Simulation summary

Crystal, Symmetry, System, Method, Result, observed
GeSi2N4, P2_1/m, (100)-plane biaxial strain: +1%, PET-OMat-S (machine-learned potential), "ΔE vs. the undeformed cell 2.870 meV/atom; average in-plane normal stress (+ tensile, − compressive) 4.074 GPa", -
BiYLi2S4, C2/m, -, RPBE, calculated VBM–CBM gap 2.12 eV, -
selenium, Pm-3m, (001)-plane biaxial strain: +2.4%, PBE, atomic volume 23.4 Å³/atom, unstrained Se (P21/c): volume = 30.28 Å³/atom (diffraction)
La2Cu9Mn3As7, Pm, -, PBE, enthalpy of formation -0.35 eV atom⁻¹, -